Computed values

| crystal | symmetry | system | theory | remark | result | expt. |
|---|---|---|---|---|---|---|
| triclinic CuO$_3$Se | P$\bar{1}$, No. 2 | at 2 GPa | PBEsol+SOC | not the ground state | maximum local spin moment 0.572 Bohr magnetons; largest absolute orbital contribution to an atom's magnetic moment 0.061 Bohr magnetons | CuO3Se (monoclinic, P21/c) at ambient pressure: ordered moment 0.46 μB (for Cu, 1.5 K, neutron diffraction) |
| Ti4N3 | Cmmm | - | HSE06 hybrid DFT | without LO-TO splitting | top zone-centre optical mode 647 cm-1 | - |
| rhombohedral Cd$_3$Se$_7$Zn$_4$ | R3m, No. 160 | -2% biaxial strain in the (0001) plane | HSE06 hybrid DFT | - | cell volume per atom 25 A^3/atom | - |
| cubic Co$_4$PtTi | F$\bar{4}$3m, No. 216 | - | SCAN+rVV10 | doubtful | magnetization M 1.1 Bohr magnetons per atom | - |
| tetragonal Au$_2$GaHf$_2$In | P$\bar{4}$m2, No. 115 | - | HSE06 hybrid DFT | - | cell volume per atom 21 A^3/atom | - |
| triclinic PSSe$_2$Zn | P$\bar{1}$, No. 2 | - | PBEsol+D3(BJ) | - | hole conductivity effective mass (directional harmonic mean) 0.587 mₑ; energy relative to the composition-weighted average of ZnPS$_3$ and ZnPSe$_3$ in their R$\bar{3}$ forms 3.123 meV per atom | - |
| KBaSb | F-43m | - | PBEsol+D3(BJ) | - | lowest zone-centre optic mode frequency (negative when imaginary) 102.1 cm-1 | - |
| monoclinic Pb$_3$Se$_4$Sn | C2/m, No. 12 | - | PET-MAD-S 1.6 (machine-learned potential) | - | cell volume per atom 29 A^3/atom | - |
| rhombohedral Al$_6$As$_7$Ga | R3m, No. 160 | - | M06-2X | - | calculated energy gap 4.1 eV | - |
| trigonal CdSe | P3$_1$21, No. 152 | - | r2SCAN meta-GGA | - | cell volume per atom 25 A^3/atom | CdSe (P63mc): volume 28.05 Å³/atom (diffraction) |
| rhombohedral MgPb$_2$S$_5$Sn$_2$ | R$\bar{3}$m, No. 166 | on the lattice of Pb2CdSn2S5 | HISS | - | calculated energy gap 0.6 eV | - |
| D03 GaMn$_3$ | Fm$\bar{3}$m, No. 225 | - | r2SCAN meta-GGA | not the ground state; doubtful | formation energy 0.0 eV/atom | - |